First-principles data

Q: What does HSE06@PBE give for BeCd4Se2Te3 (Cm) (+2% uniaxial strain along [001], other dimensions held)?
A: The computed band gap is 1.2 eV.

Q: What does MACE-MPA-0+D3(BJ) (machine-learned potential) give for hexagonal-diamond Ge (P63/mmc) (-1.6% biaxial strain in the (10-10) plane)?
A: The energy relative to the unstrained cell is 6.439 meV/atom and the mean in-plane stress, positive in tension is -2.847 GPa.

Q: What does DFT (PBEsol) give for BeCd2HgS4 (Pmm2)?
A: The energy of formation is -0.6 eV per atom.

Q: What does DFT (PBE) give for tetragonal GeSi₁₁ (P4̄m2, no. 115) (+1.2% (001) biaxial strain)?
A: The hole mass (harmonic mean over directions) is 0.204 m_e, the energy relative to the unstrained cell is 2.957 meV/atom and the mean in-plane stress, positive in tension is 1.901 GPa.

Q: What does PBE0 give for sodalite-type magnesium monoxide (-3% (001) biaxial strain, out-of-plane dimension fixed)?
A: The computed smallest direct gap is 5.184 eV.
Experiment gives unstrained MgO (Fm-3m) a band gap of 7.7 eV (approximate).

Task: estimate the DFT (PBE) result for low quartz (silicon(IV) oxide).
Answer: energy relative to the I-42d structure 10.33 meV/atom

Task: estimate the DFT (r2SCAN) result for NbWC2 (Pmmm) (at 3 GPa).
Answer: density 10.51 g/cm³, mean distance to the nearest neighbour 2.138 Å and mean distance from the C site to its 12 nearest neighbours 2.717 Å

Q: What does PBE+D3(BJ) give for trigonal S₄SbV (P3m1, no. 156) (-1% (0001) biaxial strain)?
A: The volume is 20 Å³ per atom.

Q: What does DFT (PBEsol) give for VMoH (Cm)?
A: The volume is 10 Å³ per atom.

Q: What does hybrid DFT (HSE06) give for BaSnHf2O6 (P4/mmm) (at 2 GPa)?
A: The computed band gap is 4.2 eV.

Task: estimate the DFT (PBE) result for Li2LuInI6 (Fm-3m).
Answer: volume 49 Å³ per atom

Q: What does DFT (r2SCAN) give for YGaO3 (P63/mmc)?
A: The density is 5.532 g/cm³, the mean distance to the nearest neighbour is 1.991 Å, the lattice constant a is 3.519 Å, the lattice constant c is 11.56 Å and the shortest distance from Ga to another atom is 1.886 Å.

Q: What does SevenNet-l3i5 (machine-learned potential) give for tetragonal CMg₂Na₂S (P4mm, no. 99) (+1.5% (001) biaxial strain)?
A: The energy relative to the unstrained cell is 1.831 meV/atom and the mean in-plane stress, positive in tension is 1.029 GPa.

Task: estimate the PET-OMAD-S (machine-learned potential) result for tetragonal ordered W₀.₅Mo₀.₅Se₃ (P4/mmm, no. 123).
Answer: bulk modulus 81 GPa

Task: estimate the DFT (r2SCAN) result for orthorhombic BaCl₂F₂Sr (Imma, no. 74).
Answer: longest distance from Cl to its first shell of neighbours 3.670 Å

Q: What does SevenNet-l3i5 (machine-learned potential) give for monoclinic O₈Ru₃Ti (P2/m, no. 10) (-1% (001) biaxial strain)?
A: The volume is 11 Å³ per atom.

Q: What does GLLB-SC give for CsGaS2-mC16 (C2/c) (-2.4% biaxial strain in the (001) plane)?
A: The computed band gap is 5.5 eV.

Task: estimate the MEAM (force field) result for Fe4CoNi3 (P4mm) (+1.2% biaxial strain in the (100) plane).
Answer: volume 12 Å³ per atom

Task: estimate the WC result for tetragonal AsBeLi (P4/nmm, no. 129).
Answer: elastic constant C33 114.6 GPa, elastic constant C44 37.02 GPa, Poisson's ratio (Hill average) 0.243, longitudinal speed of sound in a polycrystal 5.703 km/s, transverse speed of sound in a polycrystal 3.321 km/s and elastic Debye temperature 452.5 K

Q: What does DFT (PBEsol) give for orthorhombic ditantalum pentoxide (Ta₂O₅) (Cmmm, no. 65) (uniaxial strain ε = +0.8% along [100]) (remark: doubtful)?
A: The mean electron mass is 0.39 electron masses.

Q: What does DFT (PBEsol) give for cubic ruthenium monoaluminide (RuAl) (Pm3̄m, no. 221) (lattice fixed to that of NiAl)?
A: The bulk modulus is 359 GPa.
As measured, unstrained RuAl (Pm-3m) has a bulk modulus of 208 GPa (polycrystal, experimental column of Table 8).

Q: What does MS2 give for a two-dimensional (2D) nanosheet of PtS₂Se₂Zr (uniaxial strain of +4.5% parallel to the shortest primitive vector)?
A: The mean electron mass is 0.43 electron masses.

Task: estimate the DFT (r2SCAN) result for trigonal AuCu₅Sn₆ (P3̄m1, no. 164).
Answer: density of states within about 0.4 eV of the Fermi level 0.307 states/eV per atom

Task: estimate the DFT (LDA) result for L10 FePt (P4/mmm) (+1.5% biaxial strain in the (001) plane).
Answer: net moment 1.6 μB per atom
As measured, unstrained FePt (P4/mmm) has a net moment of 1.7 μB/atom.